Calculated properties

* Sc3Pt4Zn2 (space group C2/m): r²SCAN volumetric mass density 11.40 g cm⁻³, average nearest-neighbour interatomic distance 2.623 Å, unit-cell parameter a 7.833 Å, unit-cell edge length b 4.653 Å, length of lattice vector c 8.508 Å, β (conventional cell) 100.7 deg
* B₂GaO₆Sc (space group R-3, #148): r²SCAN volumetric mass density 4.134 g cm⁻³, average nearest-neighbour interatomic distance 1.516 Å, unit-cell parameter a 4.669 Å, length of lattice vector c 14.82 Å, mean Sc-site bond distance (CN = 6) 2.133 Å
* CoGaO₃ (space group P6₃/mmc, #194): r²SCAN volumetric mass density 6.057 g cm⁻³, average nearest-neighbour interatomic distance 1.912 Å, unit-cell parameter a 3.093 Å, length of lattice vector c 11.69 Å, mean Co-site bond distance (CN = 6) 1.996 Å
* BaC₂CoO₆ (space group R-3m, #166), AFM, alternating (10-11) planes: r²SCAN volumetric mass density 4.299 g cm⁻³, average nearest-neighbour interatomic distance 1.525 Å
* CrPt₁₂Sn₃ (space group P4/mmm, #123): PBEsol volumetric mass density 18.21 g cm⁻³, average nearest-neighbour interatomic distance 2.776 Å, unit-cell parameter a 3.968 Å, length of lattice vector c 15.92 Å, mean Pt-site bond distance (CN = 12) 2.809 Å
* AuLu₂O₆Sc (space group P-1, #2): r²SCAN volumetric mass density 9.149 g cm⁻³, average nearest-neighbour interatomic distance 2.084 Å, unit-cell parameter a 3.394 Å, unit-cell edge length b 5.401 Å, length of lattice vector c 6.972 Å, mean Au-site bond distance (CN = 4) 2.003 Å
* Cu₃Nb₂S₈ (space group P-3m1, #164): r²SCAN+D3(BJ) volumetric mass density 3.777 g cm⁻³, average nearest-neighbour interatomic distance 2.300 Å, unit-cell parameter a 7.267 Å, length of lattice vector c 6.085 Å, mean Cu-site bond distance (CN = 4) 2.412 Å
* N₂SiTi₄Zr (space group P-6m2, #187): r²SCAN volumetric mass density 5.158 g cm⁻³, average nearest-neighbour interatomic distance 2.271 Å, unit-cell parameter a 3.007 Å, length of lattice vector c 13.93 Å, mean Zr-site bond distance (CN = 12) 3.084 Å
* CInLu₃ (space group Pm-3m, #221), under biaxial strain of +1.6% in the (110) plane: r²SCAN volumetric mass density 9.745 g cm⁻³, average nearest-neighbour interatomic distance 2.591 Å, shortest Lu–X distance (X in the first shell) 2.395 Å, maximum first-shell bond length around lutetium 2.421 Å, strain perpendicular to the (110) plane -0.636 %
* Hf₃O₈Sn (space group Cmmm, #65): r²SCAN volumetric mass density 10.01 g cm⁻³, average nearest-neighbour interatomic distance 2.186 Å, unit-cell parameter a 7.197 Å, unit-cell edge length b 10.13 Å, length of lattice vector c 3.561 Å, mean Sn-site bond distance (CN = 8) 2.188 Å
* Au₂GaS₃ (space group Cc, #9): PBEsol volumetric mass density 7.418 g cm⁻³, average nearest-neighbour interatomic distance 2.314 Å, unit-cell parameter a 7.306 Å, unit-cell edge length b 11.73 Å, length of lattice vector c 6.362 Å, β (conventional cell) 113.1 deg
* AsAuC₂Hf₄ (space group P-6m2, #187): r²SCAN volumetric mass density 13.08 g cm⁻³, average nearest-neighbour interatomic distance 2.431 Å, unit-cell parameter a 3.364 Å, length of lattice vector c 13.08 Å, mean Hf-site bond distance (CN = 3) 2.310 Å
* Al₃In₄N₂P₅ (space group R3m, #160): r²SCAN volumetric mass density 4.226 g cm⁻³, average nearest-neighbour interatomic distance 2.292 Å, unit-cell parameter a 3.846 Å, length of lattice vector c 66.56 Å, mean P-site bond distance (CN = 4) 2.430 Å
* pyrite-type PtSb₂ (space group Pa-3, #205): r²SCAN volumetric mass density 10.60 g cm⁻³, average nearest-neighbour interatomic distance 2.696 Å, unit-cell parameter a 6.501 Å, mean Sb-site bond distance (CN = 4) 2.724 Å [experiment: density = 10.97 g/cm³ (geversite, X-ray density), a = 6.43 Å (300 K)]
* Mg2Hg3S4Se (space group Imm2): HSE06 volumetric mass density 5.630 g cm⁻³, average nearest-neighbour interatomic distance 2.513 Å, unit-cell parameter a 4.168 Å, unit-cell edge length b 4.173 Å, length of lattice vector c 29.08 Å, mean Hg-site bond distance (CN = 4) 2.582 Å
* NbTi3Se6Te2 (space group P3m1): r²SCAN+D3(BJ) volumetric mass density 5.675 g cm⁻³, average nearest-neighbour interatomic distance 2.607 Å, unit-cell parameter a 3.535 Å, length of lattice vector c 26.11 Å, mean Ti-site bond distance (CN = 6) 2.633 Å
* Ni₂Sn₃ (space group P-3m1, #164): r²SCAN volumetric mass density 8.315 g cm⁻³, average nearest-neighbour interatomic distance 2.639 Å, unit-cell parameter a 4.268 Å, length of lattice vector c 5.993 Å, mean first-shell distance ⟨R⟩ for the Sn site 2.926 Å
* Cu₃Ni₄W (space group I4/mmm, #139): PBEsol volumetric mass density 11.11 g cm⁻³, average nearest-neighbour interatomic distance 2.490 Å, unit-cell parameter a 3.638 Å, length of lattice vector c 13.77 Å, mean Cu-site bond distance (CN = 12) 2.529 Å
* CdPb₃Se₄ (space group I4/mmm, #139), atomic ordering with I4/mmm symmetry: r²SCAN volumetric mass density 7.799 g cm⁻³, average nearest-neighbour interatomic distance 2.954 Å, unit-cell parameter a 6.092 Å, length of lattice vector c 24.09 Å
* Al₄Co₂CuPt (space group R-3m, #166): r²SCAN volumetric mass density 8.102 g cm⁻³, average nearest-neighbour interatomic distance 2.492 Å, unit-cell parameter a 4.122 Å, length of lattice vector c 20.25 Å, mean Pt-site bond distance (CN = 8) 2.558 Å
* Ni₁₂Si₇Ti₂ (space group P-3, #147): r²SCAN volumetric mass density 6.683 g cm⁻³, average nearest-neighbour interatomic distance 2.292 Å, unit-cell parameter a 9.196 Å, length of lattice vector c 3.381 Å, mean Ti-site bond distance (CN = 20) 2.990 Å
* SSnZn (space group P3m1, #156): r²SCAN volumetric mass density 5.778 g cm⁻³, average nearest-neighbour interatomic distance 2.604 Å, unit-cell parameter a 3.693 Å, mean Zn-site bond distance (CN = 6) 2.684 Å
* Pb2HfNbO6 (space group Fm-3m): r²SCAN volumetric mass density 9.444 g cm⁻³, average nearest-neighbour interatomic distance 2.199 Å, unit-cell parameter a 8.193 Å, shortest Pb nearest-neighbor distance 2.897 Å
* TaNbCN (space group C2): r²SCAN volumetric mass density 11.26 g cm⁻³, average nearest-neighbour interatomic distance 2.187 Å, unit-cell parameter a 10.91 Å, unit-cell edge length b 6.294 Å, length of lattice vector c 5.466 Å, β (conventional cell) 109.5 deg
* C₂K₂MgO₆ (space group R-3m, #166): r²SCAN volumetric mass density 2.811 g cm⁻³, average nearest-neighbour interatomic distance 1.627 Å, unit-cell parameter a 5.157 Å, length of lattice vector c 17.13 Å, mean K-site bond distance (CN = 6) 2.731 Å [experiment: density = 2.671 g/cm³ (single crystal), a = 5.155, c = 17.31 Å (298 K, synchrotron powder XRD)]
* FeGaRu (space group P2₁/m, #11): PBEsol volumetric mass density 9.944 g cm⁻³, average nearest-neighbour interatomic distance 2.507 Å
* La2Dy2Ge2O (space group I4/mmm): PBEsol volumetric mass density 7.649 g cm⁻³, average nearest-neighbour interatomic distance 2.660 Å, unit-cell parameter a 4.537 Å, length of lattice vector c 16.12 Å, mean Dy-site bond distance (CN = 2) 2.268 Å
* SrCuSn (space group P63/mmc): PBEsol volumetric mass density 5.681 g cm⁻³, average nearest-neighbour interatomic distance 2.851 Å, unit-cell parameter a 4.411 Å, length of lattice vector c 9.361 Å, mean Sn-site bond distance (CN = 3) 2.547 Å
* CdZn3S4 (space group I-42m): HSE06 volumetric mass density 4.296 g cm⁻³, average nearest-neighbour interatomic distance 2.370 Å, unit-cell parameter a 5.533 Å, length of lattice vector c 11.03 Å, mean Zn-site bond distance (CN = 4) 2.353 Å
* Mg₄SSn₂Te₅ (space group P3m1, #156): PBEsol volumetric mass density 5.288 g cm⁻³, average nearest-neighbour interatomic distance 2.922 Å, unit-cell parameter a 4.203 Å, length of lattice vector c 20.62 Å, mean Mg-site bond distance (CN = 6) 2.931 Å
* BaMn₂PSb (space group I4mm, #107): PBEsol volumetric mass density 6.492 g cm⁻³, average nearest-neighbour interatomic distance 2.519 Å, unit-cell parameter a 3.862 Å, length of lattice vector c 13.72 Å, mean Sb-site bond distance (CN = 4) 2.557 Å
* ClFLi (space group I4/mmm, #139): PBEsol volumetric mass density 2.347 g cm⁻³, average nearest-neighbour interatomic distance 1.925 Å, unit-cell parameter a 3.121 Å, length of lattice vector c 17.84 Å, mean Li-site bond distance (CN = 5) 2.142 Å